First-principles data

Q: What does DFT (r2SCAN) give for a neutral Ni vacancy (site 3 of 3) in PtNi5Al6 (space group P4/mmm) (48-atom cell)?
A: The DOS within ~0.4 eV of E_F is 0.402 states/eV per atom.

Q: What does OFR2 give for a neutral gold vacancy (12-fold site) in Cu2Au10Ca (space group P-1) (26-site supercell, all Δμ = 0 relative to the elemental phases) (remark: doubtful: it includes the strain energy of another functional's geometry)?
A: The formation enthalpy is 0.98 eV.

Q: What does HISS give for the (100) surface of InGa3N4 (space group I-42m) (6.9 Å film)?
A: The computed bandgap is 1.19 eV.
When InGa3N4 (alloy, P63mc) is measured, the band gap is 2.55 eV (film, 105 nm, 295 K, optical transmission).

Q: What does DFT (LDA) give for VHfO4 (space group I4_1md) (remark: doubtful: it includes the strain energy of another functional's geometry)?
A: The formation enthalpy is -3.23 eV atom⁻¹.

Task: estimate the DFT (r2SCAN) result for As substituting for Te (site 3 of 5) in triclinic IrTe2 (space group P-1) (1 in 30).
Answer: a 3.978 angstrom, cell length b 6.814 angstrom, length of lattice vector c 14.59 angstrom, doped-site bond distance d_avg, averaged over the 3 nearest neighbours 2.484 angstrom and ΔV/V (per-atom volumes) -0.682 %

Task: estimate the DFT-PBEsol result for the (100) surface plane of In4SbSe3 (space group I4/mmm) (5.9 Å thick layer).
Answer: surface energy γ 0.23 J m⁻²

Task: estimate the DFT (r2SCAN) result for tellurium substituting for antimony (site 2 of 2) in ordered LaP0.25As0.25Sb0.5 (space group P2/m) (1/8 substitution).
Answer: a 7.740 angstrom, cell length b 4.470 angstrom, length of lattice vector c 7.808 angstrom, doped-site bond distance d_avg, averaged over the 6 nearest neighbours 3.277 angstrom and ΔV/V (per-atom volumes) -0.283 %

Q: What does hybrid DFT (HSE06) give for the (10-10) surface plane of NiInF6 (space group R-3) (5.8 Å thick layer) (remark: doubtful: this k-mesh is coarse for a metal)?
A: The EA is 7.97 eV.

Task: estimate the DFT-PBEsol result for PtPdTi10 (space group C2/m).
Answer: mean interatomic distance between palladium and its 8 nearest neighbouring atoms 2.704 angstrom and mean interatomic distance between platinum and its 8 nearest neighbouring atoms 2.701 angstrom

Q: What does DFT-PBEsol give for a neutral lithium vacancy (site 1 of 3) in VLi3OF5 (space group P1) (30-site supercell, all Δμ = 0 relative to the elemental phases)?
A: The formation enthalpy is 3.22 eV.

Q: What does DFT-PBEsol give for silicon substituting for phosphorus (site 2 of 2) in Al6GaP4As3 (space group Imm2) (1/8 substitution)?
A: The substitutional energy is 2.46 eV.

Q: What does HSE06+D3(BJ) give for Cl substituting for Se (site 4 of 6) in In2Ga2SSe3 (space group P3m1) (16.7% Cl)?
A: The computed energy separation between the highest filled and lowest empty states is 0.000 eV.

Task: estimate the HSE03 result for a (11-20)-oriented film of AgBa2Si (around 9 Å in thickness, indices relative to the ordered structure's axes, outermost Ag exchanged for Zn).
Answer: computed bandgap 0.00 eV

Q: What does r²SCAN+D3(BJ)-ATM give for LiBa2RuO6 (space group Fm-3m)?
A: The computed bandgap is 0.00 eV.

Q: What does r²SCAN+D3(BJ) give for Sn2HfS2Te3Se (space group P1) (remark: doubtful: it relaxed to a cell whose proportions differ from the given one's by over 8%)?
A: The cell volume per atom is 29.0 Å³ per atom.

Task: estimate the DFT-PBEsol result for hafnium substituting for zirconium in TaZrK2O6 (space group Fm-3m) (1/4 substitution).
Answer: DOS within ~0.4 eV of E_F 0.485 states/eV per atom

Task: estimate the HISS result for gold substituting for nickel (next to 9 Ni and 3 Pt) in Ni5Pt3 (space group C2/m) (1/15 substitution).
Answer: DOS within ~0.4 eV of E_F 0.252 states/eV per atom, DOS spin polarization near E_F -4.32 %, net spin magnetisation per cell 16.36 μ_B and largest on-site spin moment 1.304 μ_B

Q: What does r²SCAN+D3(BJ) give for a two-dimensional crystal of MoTiSe4 (space group Cm) (4-layer)?
A: The DOS within ~0.2 eV of E_F is 0.527 states/eV per atom.

Q: What does GAM give for SnZnCs2Te3Se (space group Cm)?
A: The formation enthalpy is -0.61 eV atom⁻¹.

Task: estimate the DFT-PBEsol result for Co5Cr2V (space group I4/mmm).
Answer: DOS within ~0.4 eV of E_F 1.301 states/eV per atom

Task: estimate the DFT-PBEsol result for the (10-10) surface plane of NiPd2Sc3 (space group P-3m1) (7.9 Å thick layer).
Answer: surface energy γ 1.55 J m⁻²

Task: estimate the DFT-PBEsol result for a neutral antimony-on-indium antisite defect in InSb2O4Br (space group P4/mmm) (32-site supercell, all Δμ = 0 relative to the elemental phases).
Answer: formation enthalpy 1.67 eV

Q: What does BLYP give for Pb substituting for Sb in Cu4InSb (space group F-43m) (1 in 4) (remark: doubtful: it includes the strain energy of another functional's geometry)?
A: The substitutional energy is -0.21 eV.

Task: estimate the MS2 result for neutral interstitial nitrogen in Ni3PtCa2 (space group R-3m) (24-site supercell, all Δμ = 0 relative to the elemental phases) (remark: doubtful: it includes the strain energy of another functional's geometry).
Answer: formation enthalpy -0.49 eV